Computed values

We ran CAM-B3LYP on CrCdInF6 (space group P312) and found that its magnetization M is 0.33 Bohr magnetons per atom.
We ran r²SCAN on Ti5Te (space group Cmmm) (pressure: 4 GPa) (remark: without LO-TO splitting) and found that its highest-frequency Γ mode without LO–TO splitting is 290 cm^-1.
We ran HSE12s on TaWRu4 (space group Cmmm) and found that its density of states within about 0.2 eV of the Fermi energy is 0.384 states/eV per atom.
We ran PET-OMat-S (machine-learned potential) on InGa2PAs2 (space group I-4m2) and found that its bulk elastic modulus is 60 GPa.
We ran AM05 on AgIn (space group Cmcm) and found that its calculated band gap Eg is 0.00 eV.
We ran rev-vdW-DF2 on Pb3SnSe2Te2 (space group R3m) (remark: doubtful: it includes the strain energy of another functional's geometry) and found that its enthalpy of formation is -0.49 eV/atom.
When In3NSb2 (space group P3m1) is calculated with PBEsol, the volume is 27.5 Å3/atom.
We ran PBEsol on antifluorite dimagnesium silicide (remark: without LO-TO splitting) and found that its highest-frequency Γ mode without LO–TO splitting is 282 cm^-1. In experiments on it, the highest zone-centre phonon is 267 cm⁻¹ (at 300 K).
When MgCd2S2Te (space group P3m1) is calculated with LDA (remark: doubtful: the gap is so narrow that the bands may be crossed or inverted), the calculated band gap Eg is 0.09 eV.
We ran PBEsol on Hf2TaNbN4 (space group P3m1) and found that its resistivity ρ at 300 K is 57.2 μΩ cm.
We ran r2SCAN+D3(BJ) on orthorhombic copper metagermanate (+1% (001) biaxial strain) (remark: not the ground state) and found that its maximum atom-resolved spin moment is 0.713 μ_B, its strain-induced change in total energy is 1.337 meV per atom and its average in-plane stress (tensile positive) is 1.810 GPa.
When BaCu4P2 (space group R-3m) is calculated with PBEsol, the second-order elastic constant C33 is 158.1 GPa, the second-order elastic constant C44 is 34.68 GPa, the VRH Poisson's ratio is 0.369, the longitudinal sound speed in the polycrystalline material is 4.535 km/s, the vt (polycrystal) is 2.066 km/s and the elastic-constant Debye temperature TD is 274.6 K.
We ran r²SCAN on SbP3 (space group R3) (remark: doubtful) and found that its static relative permittivity is 19.0.
We ran rVV10+SOC on HfVSe3Te (space group P3m1) and found that its density of states within about 0.2 eV of the Fermi energy is 0.555 states/eV per atom, its maximum atom-resolved spin moment is 1.382 μ_B and its max. abs. orbital moment on a single atom is 0.033 μ_B.
We ran PBEsol on Ta3MoW4 (space group Cmmm) and found that its bulk elastic modulus is 276 GPa.
When Sr2Cd4AlInSi2 (space group C2) (pressure: 1 GPa) is calculated with PBEsol (remark: without LO-TO splitting), the highest-frequency Γ mode without LO–TO splitting is 328 cm^-1.
We ran MACE-MPA-0 (machine-learned potential) on Ru3P2 (space group P-3m1) and found that its second-order elastic constant C44 is 121.9 GPa, its VRH Poisson's ratio is 0.359, its longitudinal sound speed in the polycrystalline material is 6.386 km/s, its vt (polycrystal) is 2.997 km/s and its elastic-constant Debye temperature TD is 417.5 K.
When Mg2B3 (space group C2/m) is calculated with r²SCAN, the enthalpy of formation is 0.55 eV/atom.
When Y2ZrScP2 (space group Immm) is calculated with LDA, the volume is 19.6 Å3/atom.
We ran HSE06+D3(BJ) on Lu2PbBr2 (space group R-3m) and found that its calculated band gap Eg is 0.24 eV.
We ran MS2 on LuPd2Si2 (space group I4/mmm) and found that its density of states within about 0.2 eV of the Fermi energy is 0.501 states/eV per atom.
We ran B1WC on CdPbSSe (space group P-6m2) and found that its calculated direct gap Eg,dir is 1.238 eV.
When GaAl3P3Sb (space group Cm) ([010] axis strained uniaxially by -2%) is calculated with PET-OMat-S (machine-learned potential), the strain-induced change in total energy is 3.013 meV per atom and the longitudinal stress in uniaxial tension (+) or compression (−) is -2.019 GPa.
When HfNb2O7 (space group Pa-3) is calculated with TPSSh, the calculated direct gap Eg,dir is 4.739 eV.
We ran LDA on Nb2AlN (space group R-3m) (remark: doubtful: it includes the strain energy of another functional's geometry) and found that its enthalpy of formation is -0.92 eV/atom.
When TaTi5C3 (space group P31m) is calculated with SG4, the enthalpy of formation is -0.66 eV/atom.
We ran MACE-MPA-0 (machine-learned potential) on ZrAgSn (space group I4mm) and found that its enthalpy of formation is -0.14 eV/atom.
When TiWSi (space group P4/nmm) (on the lattice of TiVSi) is calculated with r²SCAN, the lowest q = 0 optical phonon frequency ν_opt (minus sign if imaginary) is 162.3 cm^-1.
We ran SevenNet-l3i5 (machine-learned potential) on Li5H4F (space group R-3m) and found that its enthalpy of formation is -0.89 eV/atom.
We ran r²SCAN on NaOsO3 (space group R-3c) and found that its volume is 10.9 Å3/atom.
We ran PBEsol on BaGa2As2O7 (space group R32) (remark: without LO-TO splitting) and found that its highest-frequency Γ mode without LO–TO splitting is 934 cm^-1.
We ran PBEsol on InGaAl4P6 (space group P3m1) (-3% (0001) biaxial strain) and found that its calculated band gap Eg is 0.58 eV.